First-principles data

## Ta₂Ti₂S₆TeSe in Cm
HSE06 results
formation energy: -1.19 eV/atom

## PtSeO₄ in Cmcm, lattice fixed to that of NiSeO₄
r2SCAN+rVV10 results
calculated smallest direct gap: 0.905 eV

## Ga₄Al₃N₃As₄ in Imm2, (010) in-plane biaxial strain of +1%
PBEsol results
volume: 17.1 Å³/atom

## TiTa₂Si₂ in P4/mbm
MACE-MPA-0 (machine-learned potential) results
shear modulus (Hill average): 124.3 GPa
Young's modulus (Hill average): 309.7 GPa
elastic constant C11: 325.2 GPa
elastic constant C12: 118.1 GPa
elastic constant C13: 151.4 GPa
elastic constant C33: 335.2 GPa

## EuOBr in P4/nmm, +2.4% uniaxial strain along [001]
r2SCAN+D3(BJ) results
density of states within about 0.2 eV of the Fermi level: 0.442 states/eV per atom
spin polarisation near the Fermi level: 99.97 %
largest spin moment on one atom: 5.934 μB
energy relative to the unstrained cell: 0.340 meV/atom
uniaxial stress, positive in tension: 0.407 GPa

## HfZr3S8 in C2/m
r2SCAN+D3(BJ) results
shortest distance from Hf to its first shell of neighbours: 2.536 Å
longest distance from Hf to its first shell of neighbours: 2.541 Å

## BAl3P3As in P3m1
MACE-MPA-0 (machine-learned potential) results
shear modulus (Hill average): 33.03 GPa
Young's modulus (Hill average): 88.01 GPa
elastic constant C11: 128.3 GPa
elastic constant C12: 73.18 GPa
elastic constant C13: 54.20 GPa
elastic constant C33: 168.9 GPa

## K2Se5 in C2/m
r2SCAN results
elastic Debye temperature: 179.4 K

## Ti₄Mo₃ in C2/m
LDA results
density of states within about 0.2 eV of the Fermi level: 1.330 states/eV per atom

## Si₂H₂Cl₄ in P2₁/c, at a pressure of 4 GPa
BLYP+D3(BJ) results
lowest optical phonon at the zone centre (negative if imaginary): 61.11 cm⁻¹

## V₂InO₆ in C2/m, (001) in-plane biaxial strain of +2.25%
PET-OMat-S (machine-learned potential) results
energy relative to the unstrained cell: 9.954 meV/atom
mean in-plane stress, positive in tension: 5.785 GPa

## γ′-TiCo₃, (110) in-plane biaxial strain of -3%
MVS results
remark: doubtful
net magnetic moment: 0.69 μB/atom

## Ca₂TeSe₂ in I4/mmm
MACE-MPA-0 (machine-learned potential) results
remark: without LO-TO splitting
highest zone-center phonon frequency: 191 cm-1

## Ba4ZnCd in P4/nmm
r2SCAN results
density of states within about 0.4 eV of the Fermi level: 0.907 states/eV per atom

## LuVO₃ perovskite, at a pressure of 5 GPa
OFR2 results
density of states within about 0.4 eV of the Fermi level: 0.394 states/eV per atom
spin polarisation near the Fermi level: 99.94 %
largest spin moment on one atom: 1.799 μB
lab value: LuVO3 (Pnma) at ambient pressure: ordered moment = 1.2 μB (single crystal, for V, single-crystal neutron diffraction and spherical neutron polarimetry)

## C₈H₆N₂S₆ in P2₁/c, at a pressure of 0.5 GPa
rVV10 results
remark: without LO-TO splitting
highest zone-center phonon frequency: 3079 cm-1